TaNbWMo (I4/mmm) was studied in optPBE-vdW, where its atomic volume equals 17.0 Å^3/atom. As measured, unstrained RuO2 (P42/mnm) has a volume of 10.46 Å³/atom (diffraction). Within HSE12s, rutile-type RuO2 (uniaxially strained by +1% along [100]) is found to have an atomic volume of 10.1 Å^3/atom. Measurements on unstrained ZrGeO4 (I41/a) find a volume of 10.41 Å³/atom (diffraction). Within PBEsol, ZrGeO4 (Cmmm) (biaxially strained by +1.6% in the (010) plane) is found to have an atomic volume of 11.4 Å^3/atom. TaTiW8 (P-1) was studied in PBEsol, where its atomic volume equals 15.8 Å^3/atom. Measurements on unstrained Pt (Fm-3m) find a plasma energy of 6.6 eV (300 K, infrared Drude fit). Within PBEsol, Pt (Fm-3m) (+0.5% biaxial strain in the (110) plane) is found to have a DOS within ~0.2 eV of EF of 1.775 states/eV per atom, an average electron speed at the Fermi level of 4.348 10⁵ m/s, an intraband plasma frequency ωp (isotropic average) of 8.835 eV, a (ρλ)_avg over directions of 3.452 10⁻¹⁶ Ω m², a strain energy of 0.807 meV/atom and an average in-plane stress (tensile positive) of 1.717 GPa. Within HSE06, NaAlS2 (R-3m) is found to have a calculated band gap of 1.97 eV. CuAlSn (F-43m) was studied in r²SCAN, where its frequency of the lowest Γ-point optical mode (negative values denote imaginary frequencies) equals 180.8 1/cm, its λe-ph equals 0.309 and its mean free path of electrons at 300 K equals 16.92 nm. Within WC, CsRbZnSe (F-43m) is found to have an atomic volume of 32.9 Å^3/atom. Y2S2Se (Immm) was studied in r²SCAN, where its density equals 3.858 g/cm³, its average nearest-neighbor distance equals 2.753 Å, its lattice parameter a equals 4.034 Å, its b-axis lattice constant equals 5.380 Å, its unit cell dimension c equals 12.73 Å and its mean Y-site bond distance (CN = 6) equals 2.774 Å. Within PBEsol, CsYIn2I5Br (P1) is found to have a mean electronic dielectric constant ε∞ of 4.637 and a n_avg (long-wavelength limit, mean over directions) of 2.153. LaPtNiZn (R3m) was studied in PBEsol, where its electrical resistivity at 300 K equals 22.0 micro-ohm cm. Within PBEsol, HgCd4Se2Te3 (R3m) is found to have a calculated band gap of 0.00 eV.